According to rev-vdW-DF2, BAs (boron arsenide) (space group P6₃/mmc) has an atomic volume of 18.4 Å^3/atom. Experiment gives BAs (F-43m) a volume of 13.63 Å³/atom (diffraction).

According to DFT-PBEsol, Cd₂SSe (space group P-4m2) (ε_biax = +1.5% in the (001) plane) has a cell length a of 4.278 angstrom, a c of 5.827 angstrom, a ρ of 5.230 g/cm³, an average nearest-neighbor distance of 2.568 angstrom, a minimum first-shell coordination distance d_min of Cd of 2.547 angstrom and a longest center-to-vertex distance in the Cd coordination polyhedron of 2.630 angstrom.